* zinc-blende GaP (F-43m), (110) surface, 9.7 Å film: PBE0@PBE ionization potential 6.11 eV [measured: ionisation energy = 6.01 eV ((110) face)]
* WMoS4 (Pmmn), sheet, 2 layers: rev-vdW-DF2 hole conductivity effective mass (directional harmonic mean) 1.097 m_e
* wurtzite gallium antimonide: r²SCAN calculated E_g (direct) 0.387 eV [measured: GaSb (P63mc): band gap = 0.84 eV (nanostructure, monochromated valence EELS onset)]
* ZrGeSi (F222): PBEsol lattice parameter along the a axis 5.132 angstrom, cell length b 8.747 angstrom, length of lattice vector c 9.042 angstrom, ρ 6.283 g cm⁻³, average nearest-neighbour interatomic distance 2.683 angstrom, average distance from Zr to its 10 nearest neighbors 2.852 angstrom
* WTaC (#156), neutral V_Ta, 27-site supercell: PBEsol N(E) within ~0.4 eV of E_F 0.431 states/eV per atom
* silicon dioxide (#74): PBE lattice parameter along the a axis 5.287 angstrom, cell length b 9.668 angstrom, length of lattice vector c 8.936 angstrom
* scandium oxysulfide (#194): PBEsol lattice parameter along the a axis 3.509 angstrom, length of lattice vector c 12.46 angstrom [measured: a = 3.52, c = 12.519 Å]
* hafnia, (100)-oriented film, ~8 Å thick, outermost O replaced by Se: PBE ionization potential 5.64 eV
* AlInO3(10-10) surface (#194), d_slab = 11.3 Å: PBEsol+D3 ionization potential 5.71 eV
* ZrSSe (#156), 2D sheet, 1 layer thick: PBE+D3(BJ) electron affinity χ 5.18 eV
* LiZnP, (110) film, about 14 Å thick, with In for the outermost Li: PBE calculated VBM–CBM gap 0.83 eV
* 4H-zinc sulphide(11-20) surface (#186), d_slab = 9.5 Å: PBE0 electron affinity χ 2.69 eV [measured: ZnS (phase not stated): electron affinity = 3.9 eV (300 K)]
* hexagonal cadmium telluride(11-20) surface (#186), d_slab = 9.2 Å: HSE03 electron affinity χ 3.48 eV [measured: CdTe (zinc blende, F-43m): electron affinity = 4.28 eV (300 K)]
* BaAg2SnSe4 (I222), (010) surface, 3.9 Å film: HSE06@PBE electron affinity χ 3.68 eV
* L12 AuCu3(111) surface (#221), d_slab = 8.6 Å: EAM (force field) γ_surf 1.31 J/m^2
* zinc-blende CuCl (F-43m), Se substituting for Cl, 1 in 16: PBEsol+D3(BJ) (remark: doubtful: it includes the strain energy of another functional's geometry) substitution energy E_sub 1.26 eV
* SnHfCd2O6 (#8): PBEsol (remark: doubtful) hole conductivity effective mass (directional harmonic mean) 2.384 m_e
* NbTaNa2S6 (#146): GW (G0W0@PBE) calculated VBM–CBM gap 1.63 eV
* lead(II) sulfite (#11): LAK (remark: doubtful: it includes the strain energy of another functional's geometry) formation energy from the elements -1.59 eV/atom [measured: PbSO3 (phase not stated): formation enthalpy = -669.9 kJ/mol (298 K)]
* PbF4 (I4/mmm), sheet, 3 layers: PBE+D3(BJ) CBM effective mass 0.83 m_e
* Co2Fe3(0001) surface (#166), d_slab = 12.3 Å: PBE average nearest-neighbour interatomic distance 2.392 angstrom, slab thickness between the outermost nuclei 11.12 angstrom, minimum nearest-neighbour distance 2.282 angstrom
* MgZn3S4 (P3m1), As substituting for S (site 2 of 4), 6.25% As: PBEsol (remark: doubtful: the moment doesn't fit the electron count, so bands are partly filled on this k-mesh) net spin magnetisation per cell 0.557 μB, largest on-site spin moment 0.143 μB
* AuLaGe (#186): PBE N(E) within ~0.4 eV of E_F 0.283 states/eV per atom
* ZnCd4S2Se3 (#44): PBEsol volume per atom 25.3 Å3/atom